[LDA] CuAu-ordered In0.5Ga0.5P (space group P-4m2, No. 115): calculated band gap E_g = 0.85 eV; vs experiment: In0.5Ga0.5P (alloy, F-43m): band gap 1.9 eV (295 K)
[WC] rock-salt sodium fluoride (space group Fm-3m, No. 225), (001) facet, t_film = 11.4 Å: calculated band gap E_g = 6.02 eV; vs experiment: bulk NaF (NaCl structure, Fm-3m): band gap 11.6 eV
[GLLB-SC] 2H-molybdenum ditelluride (space group P63/mmc, No. 194): calculated band gap E_g = 1.15 eV; vs experiment: band gap 1.0 eV (single crystal, resistivity versus temperature)
[HSEsol] A-type yttrium oxide (space group P-3m1, No. 164), (0001) facet, t_film = 17.4 Å: calculated band gap E_g = 5.62 eV; vs experiment: bulk Y2O3 (bixbyite, Ia-3): band gap 5.5 eV
[LDA] Ta2CSe (space group Imm2, No. 44), (010) facet, t_film = 6.4 Å: calculated band gap E_g = 0.00 eV
[HSE03] ordered LiCl0.75Br0.25 (space group R-3m, No. 166): calculated band gap E_g = 6.09 eV
[HSE06@PBE] Ge5Si (space group Imm2, No. 44), (010) facet, 12.0 Å thick hydrogen-passivated film: calculated band gap E_g = 1.36 eV
[PBEsol+D3(BJ)] In4GaSb3As2 (space group Cm): calculated band gap E_g = 0.00 eV
[LDA] ordered In0.5Al0.5S0.5Se0.5, two-dimensional crystal: calculated band gap E_g = 2.07 eV
[HSE06] ordered Hg0.5Zn0.5Te (space group R3m, No. 160), (11-20) facet, t_film = 8.9 Å: calculated band gap E_g = 1.84 eV
[PBE] Nb2Mn (space group P-3m1, No. 164), (0001) facet, t_film = 11.4 Å (remark: doubtful): calculated band gap E_g = 0.00 eV
[PBE+D3(BJ)] gamma-indium monoselenide (space group R3m, No. 160), two-dimensional crystal, 1-layer: calculated band gap E_g = 1.62 eV; vs experiment: InSe (layered, R3m): optical gap 1.73 eV (few layers, 3 layers, 8 K, photoluminescence)
[LDA] WMo2 (space group P-3m1): calculated band gap E_g = 0.00 eV
[PBE] ilmenite-type ZnSnO3 (space group R-3): calculated band gap E_g = 1.38 eV; vs experiment: optical gap 3.7 eV (at an unstated temperature, by optical absorption)
[PBE] CaGa4 (space group C2/m): calculated band gap E_g = 0.00 eV
[HSE06@PBE] CsPbBr2Cl (space group P4/mmm, No. 123): calculated band gap E_g = 2.21 eV; vs experiment: CsPbBr2Cl (phase not stated): band gap 2.57 eV (polycrystal)
[LDA] hafnium oxide (space group P42/nmc, No. 137), (100) facet, t_film = 3.5 Å: calculated band gap E_g = 3.77 eV; vs experiment: bulk HfO2 (monoclinic, P21/c): band gap 5.7 eV
[HSE06@PBE] Ga2AlPAs2 (space group P3m1, No. 156), (11-20) facet, t_film = 4.0 Å: calculated band gap E_g = 2.47 eV
[PBE0] ordered Hf0.5Ti0.5O2 (space group Pmmm, No. 47): calculated band gap E_g = 4.14 eV; vs experiment: Hf0.5Ti0.5O2 (orthorhombic, Pbcn): optical gap 3.42 eV (film, annealed, indirect allowed transition, XPS Hf:Ti 0.38:0.62, optical absorption)
[LDA] Ga5NP3As (space group Imm2), (100) surface, 3.8 Å film: calculated band gap E_g = 0.55 eV
[HSE06@PBE] ordered Sn0.75Si0.125Ge0.125O2 (space group Pmmm, No. 47): calculated band gap E_g = 3.23 eV
[LDA] hcp titanium, (11-20) facet, t_film = 5.8 Å: calculated band gap E_g = 0.00 eV; vs experiment: bulk Ti (P63/mmc): band gap 0 eV (a metal, no gap)
[PBE+D3(BJ)] CuAlAsI (space group R3m, No. 160): calculated band gap E_g = 0.00 eV
[HSEsol] Al5InPAs5 (space group Pm, No. 6): calculated band gap E_g = 1.76 eV
[HSE06@PBE] CsInI2 (space group P-3m1), (10-10) surface, 13.4 Å film: calculated band gap E_g = 3.12 eV
[HSE06@PBE] BeZnSTe (space group R3m, No. 160), (11-20) facet, t_film = 7.8 Å: calculated band gap E_g = 2.77 eV
[PBE+D3(BJ)] PtPdS4 (space group P2/m, No. 10), two-dimensional crystal, 1-layer: calculated band gap E_g = 1.17 eV
[HSE06@PBE] sodium magnesium fluoride (space group Pnma, No. 62), (001) facet, t_film = 5.4 Å: calculated band gap E_g = 7.82 eV
[SCAN] CsRbClBr (space group P4/mmm): calculated band gap E_g = 4.86 eV
[r2SCAN+rVV10] nickel monoaluminide (space group R-3m, No. 166), (10-10) facet, t_film = 3.9 Å: calculated band gap E_g = 0.00 eV; vs experiment: bulk NiAl (CsCl structure, Pm-3m): band gap 0 eV (metallic, no gap)
[r2SCAN] HfSO5 (space group Pnma, No. 62): calculated band gap E_g = 4.72 eV
[PBE+D3(BJ)] wurtzite ZnSe (space group P63mc), (11-20) surface, 11.9 Å film: calculated band gap E_g = 2.09 eV; vs experiment: bulk ZnSe (wurtzite, P63mc): band gap 2.8 eV